First-principles data

* C15 ZrZn2, under 5 GPa pressure: PBEsol lattice parameter a 7.192 Å, ρ_calc 7.928 g cm⁻³, mean nearest-neighbour (NN) spacing 2.689 Å, d_min(Zr–first shell) 2.982 Å, d_max from Zr to its first coordination shell 3.114 Å, ΔV/V -3.838 %; vs measured: ZrZn2 (C15 Cu2Mg type, Fd-3m) at ambient pressure: a = 7.396 Å; ZrZn2 (cubic, Fd-3m) at ambient pressure: density = 7.16 g/cm³
* ordered YGa0.5Al0.5N2 in P3m1, trigonal, under 3 GPa pressure: PBE lattice parameter a 3.493 Å, unit-cell parameter c 10.95 Å, ρ_calc 4.745 g cm⁻³, mean nearest-neighbour (NN) spacing 2.004 Å, Y-site bond length averaged over the 4 nearest neighbours 2.195 Å
* hexagonal LaCl3, under 4 GPa pressure: r2SCAN lattice parameter a 7.208 Å, unit-cell parameter c 4.345 Å, ρ_calc 4.166 g cm⁻³, mean nearest-neighbour (NN) spacing 2.879 Å, d_min(Cl–first shell) 2.879 Å, d_max from Cl to its first coordination shell 2.921 Å; vs measured: LaCl3 (Y(OH)3 type, P63/m) at ambient pressure: a = 7.48, c = 4.38 Å; LaCl3 (hexagonal, P63/m) at ambient pressure: density = 3.818 g/cm³
* GeSiN2O in Cm, monoclinic, uniaxial strain ε = -1.5% along [010]: PBE lattice parameter a 5.716 Å, unit-cell edge length b 9.062 Å, unit-cell parameter c 5.057 Å, ρ_calc 3.670 g cm⁻³, mean nearest-neighbour (NN) spacing 1.726 Å, d_min(Ge–first shell) 1.786 Å
* Nb4V2BC4 in C2/m, monoclinic: PBE lattice parameter a 5.457 Å, unit-cell edge length b 9.252 Å, unit-cell parameter c 5.461 Å, conventional unit-cell parameter β 110.2 °
* Sr2RuTaO6 in P4/mmm, tetragonal: PBEsol lattice parameter a 3.976 Å, unit-cell parameter c 7.895 Å, ρ_calc 7.362 g cm⁻³, mean nearest-neighbour (NN) spacing 2.106 Å, d_min(Sr–first shell) 2.652 Å, d_max from Sr to its first coordination shell 2.960 Å
* WMo3Te8 in Imm2: rev-vdW-DF2 lattice parameter a 3.535 Å, unit-cell edge length b 28.13 Å, unit-cell parameter c 6.123 Å, ρ_calc 8.140 g cm⁻³, mean nearest-neighbour (NN) spacing 2.732 Å, d_min(W–first shell) 2.733 Å
* Hf2IrAgSn2 in R3m, -0.8% uniaxial strain along [1-100]: LDA lattice parameter a 4.430 Å, unit-cell parameter c 21.79 Å, ρ_calc 11.97 g cm⁻³, mean nearest-neighbour (NN) spacing 2.671 Å, d_min(Sn–first shell) 2.683 Å, d_max from Sn to its first coordination shell 3.127 Å
* Sn2SSe3 in P3m1, -0.75% biaxial strain in the (0001) plane: PBE+D3(BJ) lattice parameter a 3.769 Å, unit-cell parameter c 12.00 Å, ρ_calc 5.694 g cm⁻³, mean nearest-neighbour (NN) spacing 2.679 Å, d_min(S–first shell) 2.618 Å, d_max from S to its first coordination shell 2.618 Å
* W2MoO9 in Cmmm, orthorhombic: PBEsol lattice parameter a 7.407 Å, unit-cell edge length b 12.80 Å, unit-cell parameter c 3.803 Å, ρ_calc 5.598 g cm⁻³, mean nearest-neighbour (NN) spacing 1.901 Å, d_min(Mo–first shell) 1.897 Å
* Ta2O5 in Cmmm: PBE lattice parameter a 3.871 Å, unit-cell edge length b 13.15 Å, unit-cell parameter c 3.891 Å, ρ_calc 7.410 g cm⁻³, mean nearest-neighbour (NN) spacing 1.949 Å, d_min(Ta–first shell) 1.915 Å; vs measured: Ta2O5 (phase not stated): density = 8.2 g/cm³ (printed as specific gravity)
* orthorhombic GeS, uniaxial strain ε = -2% along [010]: rev-vdW-DF2 lattice parameter a 10.57 Å, unit-cell edge length b 3.613 Å, unit-cell parameter c 4.357 Å, ρ_calc 4.178 g cm⁻³, mean nearest-neighbour (NN) spacing 2.448 Å, d_min(Ge–first shell) 2.448 Å; vs measured: GeS (Pnma): a = 10.481, b = 3.646, c = 4.299 Å (diffraction, on the paper's own axes); unstrained GeS (Pnma): density = 4.24 g/cm³ (single crystal, 298 K)
* LuCd3 in Fm-3m, cubic, under 3 GPa pressure: r2SCAN lattice parameter a 6.969 Å, ρ_calc 10.05 g cm⁻³, mean nearest-neighbour (NN) spacing 3.018 Å, Lu-site bond length averaged over the 8 nearest neighbours 3.018 Å
* CdZn2O3 in P3m1: PBE lattice parameter a 3.357 Å, unit-cell parameter c 8.414 Å, ρ_calc 5.886 g cm⁻³, mean nearest-neighbour (NN) spacing 2.019 Å
* CaZrCo4Si4 in C2/m, monoclinic, uniaxial strain ε = -0.75% along [010]: PBEsol lattice parameter a 10.35 Å, unit-cell edge length b 3.758 Å, unit-cell parameter c 7.568 Å, ρ_calc 5.809 g cm⁻³, mean nearest-neighbour (NN) spacing 2.352 Å, d_min(Zr–first shell) 2.889 Å
* MgLaLuO4 in I4mm, at 9 GPa: r2SCAN lattice parameter a 3.744 Å, unit-cell parameter c 11.90 Å, ρ_calc 8.007 g cm⁻³, mean nearest-neighbour (NN) spacing 2.030 Å, d_min(O–first shell) 1.873 Å, d_max from O to its first coordination shell 2.250 Å
* FeB-type TiSi in Pnma, orthorhombic, biaxial ε∥ = -2.25%, (001) plane: PBE lattice parameter a 6.387 Å, unit-cell edge length b 3.565 Å, unit-cell parameter c 5.065 Å, ρ_calc 4.375 g cm⁻³, mean nearest-neighbour (NN) spacing 2.457 Å, d_min(Si–first shell) 2.377 Å; vs measured: TiSi (Pnma): a = 6.55, b = 3.64, c = 4.99 Å (published cell of synthetic TiSi, on the paper's own axes); unstrained TiSi (Pnma): density = 4.21 g/cm³ (X-ray)
* sillimanite (Al2SiO5), biaxial ε∥ = +3%, (100) plane: PBEsol lattice parameter a 7.457 Å, unit-cell edge length b 5.964 Å, unit-cell parameter c 7.743 Å, ρ_calc 3.126 g cm⁻³, mean nearest-neighbour (NN) spacing 1.699 Å, d_min(O–first shell) 1.593 Å; vs measured: Al2SiO5 (Pnma): a = 7.673, b = 5.768, c = 7.484 Å (single crystal, single-crystal X-ray diffraction, on the paper's own axes); unstrained Al2SiO5 (sillimanite, Pnma): density = 3.2 g/cm³ (specific gravity)
* Ni4SiPd3 in Pm, monoclinic, spin polarization neglected: PBEsol lattice parameter a 4.641 Å, unit-cell edge length b 4.118 Å, unit-cell parameter c 5.100 Å, ρ_calc 9.977 g cm⁻³, mean nearest-neighbour (NN) spacing 2.407 Å
* Mg3V2O8 in Cmce, orthorhombic: PBE+U lattice parameter a 6.115 Å, unit-cell edge length b 11.60 Å, unit-cell parameter c 8.415 Å; vs measured: a = 6.061, b = 11.44, c = 8.312 Å (powder XRD, on the paper's own axes)
* ScGaAl2O6 in R3, +1.5% uniaxial strain along [0001]: PBEsol lattice parameter a 4.964 Å, unit-cell parameter c 13.44 Å, ρ_calc 4.595 g cm⁻³, mean nearest-neighbour (NN) spacing 1.903 Å, d_min(Ga–first shell) 1.951 Å, d_max from Ga to its first coordination shell 2.078 Å
* PtNi3GeSi3 in Pm, monoclinic, biaxial ε∥ = +3%, (010) plane: PBEsol lattice parameter a 5.425 Å, unit-cell edge length b 3.286 Å, unit-cell parameter c 5.903 Å, ρ_calc 8.334 g cm⁻³, mean nearest-neighbour (NN) spacing 2.334 Å, d_min(Ge–first shell) 2.317 Å
* Ni2TlGaO5 in Cmcm, orthorhombic: PBE+U lattice parameter a 3.592 Å, unit-cell edge length b 5.803 Å, unit-cell parameter c 21.74 Å
* Au5Ag6In3 in P3m1, trigonal, biaxial ε∥ = -2.25%, (0001) plane: PBEsol lattice parameter a 2.923 Å, unit-cell parameter c 33.30 Å, ρ_calc 13.32 g cm⁻³, mean nearest-neighbour (NN) spacing 2.878 Å, d_min(Ag–first shell) 2.847 Å, d_max from Ag to its first coordination shell 2.996 Å
* Ge2BiSbTe5 in Cm, monoclinic: PBEsol lattice parameter a 13.47 Å, unit-cell edge length b 6.046 Å, unit-cell parameter c 9.481 Å, ρ_calc 6.710 g cm⁻³, mean nearest-neighbour (NN) spacing 2.852 Å, conventional unit-cell parameter β 134.4 °
* Sn3GeO8 in C2/m: PBEsol lattice parameter a 9.314 Å, unit-cell edge length b 6.278 Å, unit-cell parameter c 4.710 Å, ρ_calc 6.714 g cm⁻³, mean nearest-neighbour (NN) spacing 1.968 Å, conventional unit-cell parameter β 90.22 °
* ZnCd2WN4 in Pc, monoclinic, biaxial ε∥ = +1.5%, (001) plane: r2SCAN lattice parameter a 5.697 Å, unit-cell edge length b 5.972 Å, unit-cell parameter c 8.839 Å, ρ_calc 7.595 g cm⁻³, mean nearest-neighbour (NN) spacing 1.997 Å, d_min(W–first shell) 1.871 Å
* Nb3RuCN2 in I4mm, tetragonal, under 4 GPa pressure: r2SCAN lattice parameter a 4.364 Å, unit-cell parameter c 8.544 Å, ρ_calc 8.568 g cm⁻³, mean nearest-neighbour (NN) spacing 2.145 Å, d_min(N–first shell) 2.118 Å, d_max from N to its first coordination shell 2.189 Å
* WMoN2 in P-3m1: PBE lattice parameter a 2.859 Å, unit-cell parameter c 5.745 Å, ρ_calc 12.57 g cm⁻³, mean nearest-neighbour (NN) spacing 2.185 Å, d_min(Mo–first shell) 2.194 Å, d_max from Mo to its first coordination shell 2.194 Å
* NaScZn4N4 in P2/m, monoclinic: PBEsol lattice parameter a 5.774 Å, unit-cell edge length b 3.343 Å, unit-cell parameter c 5.821 Å, ρ_calc 5.698 g cm⁻³, mean nearest-neighbour (NN) spacing 2.062 Å, conventional unit-cell parameter β 90.66 °
* Hf2ZrTaO8 in Amm2, orthorhombic, uniaxial strain ε = -3% along [010]: PBEsol lattice parameter a 3.628 Å, unit-cell edge length b 6.921 Å, unit-cell parameter c 10.27 Å, ρ_calc 9.754 g cm⁻³, mean nearest-neighbour (NN) spacing 2.047 Å, d_min(Zr–first shell) 2.065 Å
* TiSnTaS6 in P3m1, +1% biaxial strain in the (0001) plane: r2SCAN+D3(BJ) lattice parameter a 3.517 Å, unit-cell parameter c 17.44 Å, ρ_calc 4.800 g cm⁻³, mean nearest-neighbour (NN) spacing 2.490 Å, d_min(S–first shell) 2.443 Å, d_max from S to its first coordination shell 2.533 Å